First-principles data

Crystal & Symmetry & Case & Functional & Remark & Result & experimental value \\
\hline
As1 B2 N1 & P3m1 & - & PET-OMat-S (machine-learned potential) & without LO-TO splitting & highest zone-center phonon frequency 873 cm-1 & - \\
Nb2 Se3 & P21/m & (001)-plane biaxial strain: -1% & GFN1-xTB (tight binding) & - & density of states within about 0.2 eV of the Fermi level 0.907 states/eV per atom; energy relative to the unstrained cell 0.576 meV/atom; mean in-plane stress, positive in tension -0.869 GPa & - \\
Ca1 P2 Zr1 & R-3m & - & BLYP & - & volume 22.3 Å³/atom & - \\
As1 Ga1 P2 & - & atomically thin sheet, uniaxial Δa/a_0 = +1.5% at fixed transverse dimensions, with a the shortest lattice vector & PBE & doubtful & electron affinity 5.27 eV & - \\
2H-AlP & - & - & PBEsol & - & lowest optical phonon at the zone centre (negative if imaginary) 99.07 cm⁻¹ & - \\
C1 Ga2 Th1 & R-3m & - & PBEsol & without LO-TO splitting & highest zone-center phonon frequency 988 cm-1 & - \\
Al2 B1 Ga1 N1 Sb3 & Amm2 & - & revTPSS & - & density of states within about 0.2 eV of the Fermi level 0.210 states/eV per atom & - \\
TaNb3AsP3 & Cm & +3% biaxial strain in the (001) plane, other dimensions held & PBEsol & - & mean distance to the nearest neighbour 2.566 Å; shortest distance from Ta to its first shell of neighbours 2.553 Å; longest distance from Ta to its first shell of neighbours 2.647 Å & - \\
Se2 Zr1 & P42/nmc & - & HSEsol & - & theoretical band gap 1.11 eV & Se2 Zr1 (P-3m1): band gap 1.12 eV (single crystal, optical absorption) \\
Ba3 Hf1 O9 Ti2 & Amm2 & -1.2% strain applied along the [001] axis & SevenNet-l3i5+D3(BJ) (machine-learned potential) & - & energy relative to the unstrained cell 1.140 meV/atom; uniaxial stress, positive in tension -2.245 GPa & - \\
SrCr3O6 & C2/m & - & PBE+U & - & lattice constant a 20.64 Å; lattice constant b 3.898 Å; lattice constant c 5.738 Å; β of the conventional cell 97.60 ° & - \\
ordered Na0.75Li0.25S & P-3m1 & (0001)-plane biaxial strain: -1.2% & PBE & doubtful & hole mass (harmonic mean over directions) 1.317 m_e & - \\
Zn5Sb & R32 & - & PBEsol & - & density of states within about 0.2 eV of the Fermi level 0.261 states/eV per atom & - \\
rutile SnO2 & P42/mnm & - & GW (G0W0@PBE) & - & theoretical band gap 1.91 eV & band gap 3.7 eV (rutile) \\
ScTaO4 & P-4m2 & on the lattice of LuTaO4 & PBE & doubtful & theoretical smallest direct gap 2.795 eV & - \\
alpha-BaSnP2O8 & - & -1.5% strain applied along the [010] axis & PBE & - & energy relative to the unstrained cell 1.559 meV/atom; uniaxial stress, positive in tension -2.170 GPa & - \\
Mn & Fm-3m & under 4 GPa pressure & rSCAN & doubtful & theoretical band gap 0.00 eV & Mn (phase not stated) at ambient pressure: band gap 0 eV (a metal, no gap) \\
As2 Mo1 & C2/m & under +5.4% shear between [001] and [010] & r²SCAN & - & mean distance to the nearest neighbour 2.532 Å; shortest distance from As to its first shell of neighbours 2.437 Å; longest distance from As to its first shell of neighbours 2.976 Å & - \\
half-Heusler MgNiBi & F-43m & - & PBE & - & lowest optical phonon at the zone centre (negative if imaginary) 147.3 cm⁻¹ & - \\
CsK3Cl4 & R-3m & - & PBE & - & volume 35.2 Å³/atom & - \\
Na3Hg & Fm-3m & - & PBEsol & - & lowest optical phonon at the zone centre (negative if imaginary) 63.40 cm⁻¹ & - \\
Al1 N4 Sc1 Y2 & Cm & - & PBEsol & - & bulk modulus 172 GPa & - \\
zinc-blende GaSb & F-43m & -2.4% uniaxial strain along [001], other dimensions held & PET-OMAD-S+D3(BJ) (machine-learned potential) & without LO-TO splitting & highest zone-center phonon frequency 233 cm-1 & unstrained GaSb (zinc blende, F-43m): highest zone-centre phonon 225.6 cm⁻¹ (Raman scattering) \\
D023 TiAl3 & I4/mmm & - & MACE-MPA-0 (machine-learned potential) & - & volume 15.5 Å³/atom & - \\